V3B2 (P4/mbm): theory against experiment

Density. Experiment gives 5.83 g/cm³ (X-ray), 5.6 g/cm³ (U3Si2 type) and 5.787 g/cm³ (X-ray density). Calculations give 6.02 g/cm³ with PBEsol, 5.93 g/cm³ with r²SCAN, 5.86 g/cm³ with PBE and 6.18 g/cm³ with LDA.

Volume. Experiment gives 10.02 Å³/atom (diffraction). Calculations give 9.94 Å³/atom with SevenNet-0 (machine-learned potential), 9.632 Å³/atom with PBEsol, 9.877 Å³/atom with PBE, 9.617 Å³/atom with AM05, 9.728 Å³/atom with vdW-DF3-opt2, 9.831 Å³/atom with MS1, 9.616 Å³/atom with PET-OMAD-S (machine-learned potential), 9.905 Å³/atom with SevenNet-l3i5 (machine-learned potential), 9.615 Å³/atom with HSE06, 9.803 Å³/atom with PET-MAD-S 1.6 (machine-learned potential), 9.38 Å³/atom with LDA, 9.62 Å³/atom with r²SCAN+D3(BJ)+SOC, 9.494 Å³/atom with HISS and 9.77 Å³/atom with r²SCAN.

Lattice constant a. Experiment gives 5.746 Å, 5.745 Å (D5a, tetragonal) and 5.76 Å (D5a). Calculations give 5.676 Å with PBEsol, 5.722 Å with PBE and 5.706 Å with r²SCAN.

Formation energy. In the lab it is -303.76 kJ/mol, or -0.62965 eV/atom (formation enthalpy, 298 K) and -72.6 kcal/mol, or -0.63 eV/atom (formation enthalpy, 298 K). Calculations give -0.77 eV/atom with LDA, -0.891 eV/atom with HSE06, -0.796 eV/atom with r²SCAN, -0.78 eV/atom with AM05, -0.736 eV/atom with SevenNet-0 (machine-learned potential), -0.713 eV/atom with PET-OMat-S (machine-learned potential), -0.819 eV/atom with r²SCAN+D3(BJ)+SOC, -0.732 eV/atom with PBE, -0.782 eV/atom with PET-MAD-S 1.6 (machine-learned potential), -0.776 eV/atom with PBEsol, -0.797 eV/atom with r²SCAN+SOC, -0.805 eV/atom with SOGGA, -0.731 eV/atom with MS1 and -0.772 eV/atom with PET-OMAD-S (machine-learned potential).

Resistivity at 300 K. In the lab it is 19 μΩ cm. Calculations give 9.723 μΩ cm with r²SCAN, 9.7 μΩ cm with phonons alone in r²SCAN, at 300 K and 9.122 μΩ cm with PBEsol.

Band gap. Measurements give 0 eV (metallic, no gap). Calculations give 0.00 eV with PBE, 0.00 eV with WC, 0.00 eV with HSE06, 0.00 eV with M06-SX, 0.00 eV with vdW-DF-cx, 0.00 eV with BLYP, 0.00 eV with LDA, 0.00 eV with BEEF-vdW, 0.00 eV with r²SCAN, 0.00 eV with MS1, 0.00 eV with SOGGA, 0.00 eV with PBEsol, 0.00 eV with optB86b-vdW and 0.00 eV with TPSS.